Computed values

## Hf$_{3}$CrN$_{4}$ (#166)
DFT (LDA) results
net magnetic moment μ: 0.22 Bohr magnetons per atom

## cubic perovskite SrFeO$_{3}$ (#221), spiral magnetic structure, 120° turn angle
DFT-HSE06 results
net magnetic moment μ: 0.00 Bohr magnetons per atom
expt.: SrFeO3 (Pm-3m): saturation moment per atom 0.7 μB (in a saturating field, 4 K, pulsed-field magnetization along [111])

## AlNiO$_{3}$ (#161), in the TiNiO$_{3}$ lattice
DFT (LDA) results
net magnetic moment μ: 0.19 Bohr magnetons per atom

## Ti$_{2}$Nb$_{2}$CrN$_{5}$ (#166), R-3m atomic arrangement with 29% mixed pairs
DFT-PBEsol results
net magnetic moment μ: 0.21 Bohr magnetons per atom

## Ta$_{3}$MoCo$_{2}$Cu$_{2}$ (#99)
DFT-r2SCAN results
net magnetic moment μ: 0.27 Bohr magnetons per atom

## PtMn (#123), under biaxial strain of +3% in the (100) plane
MS-PBEl results
net magnetic moment μ: 0.00 Bohr magnetons per atom

## Cs$_{2}$KVBr$_{6}$ (#225), (111)-layered antiferromagnetic order
DFT-PBEsol results
net magnetic moment μ: 0.00 Bohr magnetons per atom

## Cs2CuMnI5Cl (Fmm2), spins 120° spiral
DFT (LDA) results
net magnetic moment μ: 0.00 Bohr magnetons per atom

## MnPtNiGa (#216), at p = 8 GPa
DFT-PBEsol results
net magnetic moment μ: 1.01 Bohr magnetons per atom

## MnFe$_{8}$Pt$_{3}$ (#47)
DFT-PBEsol results
remark: not the ground state
net magnetic moment μ: 1.97 Bohr magnetons per atom

## NbW$_{4}$CrN$_{6}$ (#187), (0001)-layered antiferromagnetic order
DFT-r2SCAN results
net magnetic moment μ: 0.00 Bohr magnetons per atom

## FeIr3 (I4/mmm)
LDA+SOC results
net magnetic moment μ: 0.55 Bohr magnetons per atom

## VAu$_{4}$ (#12), under biaxial strain of +3% in the (100) plane
DFT-r2SCAN results
net magnetic moment μ: 0.00 Bohr magnetons per atom
expt.: unstrained VAu4 (I4/m): saturation moment per atom 0.2013 μB (pulsed-field magnetization)

## Pb$_{3}$Ni$_{2}$O$_{5}$ (#65)
BEEF-vdW results
net magnetic moment μ: 0.06 Bohr magnetons per atom

## Sr2HfIrO6 (C2/m)
AM05 results
net magnetic moment μ: 0.05 Bohr magnetons per atom

## Mn3CuAl4 (Pmmm), -2.4% biaxial strain in the (001) plane
BLYP results
net magnetic moment μ: 0.60 Bohr magnetons per atom

## CrCoPt2 (P4/mmm), +4.5% biaxial strain in the (001) plane
MGGAC results
net magnetic moment μ: 1.40 Bohr magnetons per atom

## Mn2FeNi2CoAl2 (P-4m2), on the lattice of Mn2FeIr2CoAl2
TM results
net magnetic moment μ: 1.12 Bohr magnetons per atom

## MnPt$_{2}$Ni$_{5}$ (#65)
DFT (LDA) results
net magnetic moment μ: 0.80 Bohr magnetons per atom

## TiMnIrNi (#131), in the TiMnIrRu lattice
DFT-HSE06 results
net magnetic moment μ: 1.50 Bohr magnetons per atom

## Ti4CrAlN2 (P-6m2)
DFT-r2SCAN results
net magnetic moment μ: 0.39 Bohr magnetons per atom

## Ba2CoUO6 (Fm-3m)
DFT-HSE06 results
net magnetic moment μ: 0.30 Bohr magnetons per atom

## Rb2ReCl6 (Fm-3m), on the lattice of K2ReCl6
DFT-r2SCAN results
net magnetic moment μ: 0.33 Bohr magnetons per atom

## Ti3Co3NiPtAl2 (Cm), -2.4% uniaxial strain along [010]
DFT-r2SCAN results
net magnetic moment μ: 0.34 Bohr magnetons per atom

## Pt2Co3Ni2Al7 (P2/m), +3% shear strain between [010] and [100]
PBEsol+SOC results
net magnetic moment μ: 0.11 Bohr magnetons per atom

## Hf$_{3}$Ta$_{2}$CrN$_{6}$ (#156)
AM05 results
net magnetic moment μ: 0.17 Bohr magnetons per atom

## CoNi2Li (P4/mmm)
DFT (LDA) results
net magnetic moment μ: 0.61 Bohr magnetons per atom

## NpSi2 (C2/c), +4.5% biaxial strain in the (001) plane
PBEsol+SOC results
net magnetic moment μ: 0.00 Bohr magnetons per atom

## BaIrGeO$_{6}$ (#149), (0001) plane strained biaxially by +2%, remaining dimensions unchanged
DFT-r2SCAN results
net magnetic moment μ: 0.33 Bohr magnetons per atom

## Mg$_{2}$Mn$_{2}$S$_{3}$Se (#8), uniaxial strain ∥ [001]: +1%
DFT-r2SCAN results
net magnetic moment μ: 0.00 Bohr magnetons per atom

## MnTe$_{2}$ (#164)
SCAN+rVV10 results
net magnetic moment μ: 1.05 Bohr magnetons per atom

## Ni$_{2}$AuZn (#123), at p = 7.5 GPa
LDA (VWN) results
net magnetic moment μ: 0.00 Bohr magnetons per atom